DFT results

Compound; Space group; System; measured; Theory; Remark; Result
SnCd4Se5; I-4; +1% biaxial strain in the (001) plane; -; r2SCAN; without LO-TO splitting; top zone-centre optical mode 178 1/cm
CuNi4Y; F-43m; -; -; LDA; -; density of states within about 0.2 eV of the Fermi energy 1.031 states/eV per atom
ZrLaAs2; R-3m; -; -; PBEsol; -; Debye temperature from elastic constants 329.4 K
V2In; I4/mmm; -2% biaxial strain in the (001) plane; -; r2SCAN+SOC; -; "density of states within about 0.2 eV of the Fermi energy 0.606 states/eV per atom; average Fermi velocity 3.965 10⁵ m/s; strain-induced change in total energy 11.68 meV/atom; mean in-plane stress σ∥ (positive = tensile) -6.009 GPa"
chalcopyrite copper aluminum disulfide; -; -; -; WC; -; formation energy from the elements -0.85 eV atom⁻¹
LiMg5; P-62m; -; -; vdW-DF3-opt1; -; V/N 21.8 Å³ per atom
Hf4AsN2S; P-6m2; -; -; PET-OMat-S (machine-learned potential); -; formation energy from the elements -1.43 eV atom⁻¹
D03 LaMg3; -; -; -; r2SCAN; -; lowest optical phonon frequency at Γ (imaginary shown as negative) 169.9 1/cm
Al3P2As; P-4m2; at 2 GPa; -; DD-RSH-CAM; -; calculated E_gap 2.17 eV
InLaTe2; R3m; +1% axial strain in the [11-20] direction; -; PBEsol; -; lowest optical phonon frequency at Γ (imaginary shown as negative) 51.47 1/cm
ordered Rb3TeSe0.5S0.5; P3; -; -; HSE06; without LO-TO splitting; top zone-centre optical mode 376 1/cm
GaZnPdBa; R3m; -; -; r2SCAN; -; formation energy from the elements -0.54 eV atom⁻¹
RhAsSe; P213; pressure: 20 GPa; -; r2SCAN+D3(BJ); -; V/N 15.7 Å³ per atom
NiCr2; Fmmm; -; -; PBEsol; without LO-TO splitting; top zone-centre optical mode 337 1/cm
Al4ScLuS8; C2/m; -; -; PBEsol; -; compression modulus 81 GPa
Zn2SrP2; P-3m1; pressure: 12 GPa; Zn2SrP2 (P-3m1) at ambient pressure: smallest direct gap 1.89 eV (powder, diffuse reflectance); HSE06@PBE; -; calculated direct gap Eg,dir 2.143 eV
ordered Mg0.25Hg0.25Zn0.25Cd0.25Te; Cm; -3% biaxial strain in (010), no Poisson relaxation; -; r2SCAN+D4+SOC; -; calculated direct gap Eg,dir 0.980 eV
CaHfIr2Al; I-4m2; -; -; LDA; -; V/N 19.1 Å³ per atom
Al2NbC2; R-3m; -; -; r2SCAN+SOC; -; density of states within about 0.2 eV of the Fermi energy 0.248 states/eV per atom
Ga2Cu2La; I4/mmm; -; -; LDA; -; lowest optical phonon frequency at Γ (imaginary shown as negative) 33.49 1/cm
Cu3NaSSe; P3m1; -; -; PBEsol; -; "elastic tensor component C13 16.08 GPa; elastic tensor component C33 25.72 GPa; elastic tensor component C44 13.23 GPa; Poisson's ratio (Hill) 0.282; polycrystalline longitudinal elastic wave velocity vl 3.131 km s⁻¹; vt (polycrystal) 1.724 km s⁻¹"
ZnCu2Br4; P-42m; -; -; revTPSS; -; formation energy from the elements -0.47 eV atom⁻¹
CaGe2O5; P-1; (100) in-plane biaxial strain of +2%; -; rigid-ion Morse (force field); without LO-TO splitting; top zone-centre optical mode 932 1/cm
Tl2MgSe4; R-3m; -; -; SOGGA11-X; -; calculated E_gap 2.29 eV
As4O7; P-1; -; -; rVV10; -; V/N 13.2 Å³ per atom
Sr2KO6I; R-3; (11-20) in-plane biaxial strain of +0.75%; -; HSE06; -; calculated direct gap Eg,dir 5.001 eV
ordered Mg1.5Zn0.5GeO4; R-3m; -; -; RPA@r2SCAN; -; formation energy from the elements -2.44 eV atom⁻¹
BSe; R-3m; -0.8% biaxial strain in the (0001) plane; -; rev-vdW-DF2; doubtful: the cell may not be fully relaxed; phonon thermal conductivity along the c-axis at room temperature 3.010 W/(m·K)
Al2In2N3Sb; C2; -; -; r2SCAN; -; Sb-site bond length averaged over the 4 nearest neighbours 2.593 Å
Be3MgSe4; P63mc; -; -; r2SCAN; -; formation energy from the elements -1.02 eV atom⁻¹
PdSi (palladium monosilicide); Pm-3m; -; -; GW (G0W0@PBE); -; "density of states within about 0.2 eV of the Fermi energy 0.315 states/eV per atom; average Fermi velocity 9.821 10⁵ m/s"
CuAgCa; P4/nmm; in the CaMgCu lattice; -; r2SCAN+rVV10; -; density of states within about 0.2 eV of the Fermi energy 0.423 states/eV per atom